[QSGW with the vertex] α-GaGeTe: fundamental gap from vertex-corrected quasiparticle self-consistent GW = 1.14 eV, smallest direct gap in vertex-corrected quasiparticle self-consistent GW = 1.14 eV
[QSGW with the vertex] tetragonal GeO4Sn (I41md): fundamental gap from vertex-corrected quasiparticle self-consistent GW = 4.39 eV, smallest direct gap in vertex-corrected quasiparticle self-consistent GW = 4.39 eV
[QSGW with the vertex] triclinic Hf7O16Te (P1): fundamental gap from vertex-corrected quasiparticle self-consistent GW = 6.04 eV
[QSGW with the vertex] cubic Ca3CdO4 (Pm-3m): fundamental gap from vertex-corrected quasiparticle self-consistent GW = 3.97 eV, smallest direct gap in vertex-corrected quasiparticle self-consistent GW = 5.01 eV
[QSGW with the vertex] rhombohedral N2SrZr (R-3m): fundamental gap from vertex-corrected quasiparticle self-consistent GW = 1.57 eV, smallest direct gap in vertex-corrected quasiparticle self-consistent GW = 2.09 eV
[QSGW with the vertex] wurtzite BeTe (P63mc): fundamental gap from vertex-corrected quasiparticle self-consistent GW = 3.26 eV, smallest direct gap in vertex-corrected quasiparticle self-consistent GW = 4.16 eV [experiment: BeTe (F-43m): band gap = 2.8 eV (indirect), smallest direct gap = 4.1 eV (298 K)]
[QSGW with the vertex] orthorhombic O4SbTa (Pna21): fundamental gap from vertex-corrected quasiparticle self-consistent GW = 5.28 eV, smallest direct gap in vertex-corrected quasiparticle self-consistent GW = 5.28 eV [experiment: band gap = 3.7 eV (powder, diffuse reflectance)]
[QSGW with the vertex] hexagonal AgAsBa2Se (P63/mmc): fundamental gap from vertex-corrected quasiparticle self-consistent GW = 1.43 eV, smallest direct gap in vertex-corrected quasiparticle self-consistent GW = 1.44 eV
[QSGW with the vertex] rhombohedral Ge3O24Se8Sn (R-3): fundamental gap from vertex-corrected quasiparticle self-consistent GW = 6.87 eV, smallest direct gap in vertex-corrected quasiparticle self-consistent GW = 7.04 eV
[QSGW with the vertex] orthorhombic C2Li2 (Immm): fundamental gap from vertex-corrected quasiparticle self-consistent GW = 6.28 eV, smallest direct gap in vertex-corrected quasiparticle self-consistent GW = 6.40 eV
[QSGW with the vertex] tetragonal Bi2OSr4 (I4/mmm): fundamental gap from vertex-corrected quasiparticle self-consistent GW = 2.00 eV, smallest direct gap in vertex-corrected quasiparticle self-consistent GW = 2.10 eV
[QSGW with the vertex] cubic BeO4Rb2Si (F-43m): fundamental gap from vertex-corrected quasiparticle self-consistent GW = 8.66 eV, smallest direct gap in vertex-corrected quasiparticle self-consistent GW = 8.68 eV